Simulation summary

Within PBE, cubic lead hafnate [Pm-3m, cubic] (P = 16 GPa) is found to have a volume per atom of 13.3 Å^3/atom. As measured, PbHfO3 (Pbam) at ambient pressure has a volume of 14.10 Å³/atom (100 K, diffraction).
Within LDA, ordered AlSe0.5S0.5 [R3m, rhombohedral] is found to have a m_h* (harmonic average over directions) of 0.459 m₀.
carbon [Fmmm, orthorhombic] (uniaxial ε_[100] = +2%, ε_⊥ = 0) was studied in optB88-vdW, where its frequency of the lowest Γ-point optical mode (negative values denote imaginary frequencies) equals 845.8 1/cm.
Within PBEsol, ordered GaP0.2As0.8 [R3m, rhombohedral] is found to have a m_h* (harmonic average over directions) of 0.099 m₀.
Within HSE06@PBE, ordered Ge0.5Si0.5O2 [P2_1/c, monoclinic] (+1.5% [001] uniaxial strain) is found to have a calculated VBM–CBM gap of 5.03 eV.
In3GaAl2N6 [P3m1] was studied in PBEsol (remark: doubtful: the gap is so narrow that the bands may be inverted), where its average electron effective mass equals 0.09 m₀.
W2MoO9 [Cmmm] (+1.6% biaxial strain in the (100) plane) was studied in PBE, where its calculated VBM–CBM gap equals 0.22 eV.
Within PET-OMat-S (machine-learned potential), Ni2H [R-3m] (+1% uniaxial strain along [0001]) is found to have a volume per atom of 7.9 Å^3/atom.
Ta3VO10 [Pm] (at 3 GPa) was studied in PET-OMAD-S (machine-learned potential), where its volume per atom equals 12.9 Å^3/atom.
antimony sulfide [R-3m, rhombohedral] ((0001) in-plane biaxial strain of -2.4%) was studied in r²SCAN+D3(BJ), where its strain energy E_s equals 10.67 meV per atom and its average in-plane normal stress (+ tensile, − compressive) equals -2.997 GPa.
SnGe2SiO8 [C2] (-3% biaxial strain in the (100) plane) was studied in PBEsol (remark: doubtful), where its ε_zz (z normal to the (100) plane) equals 1.634 %.
SnO2 [P42/nmc] was studied in AM05, where its m_h* (harmonic average over directions) equals 1.071 m₀.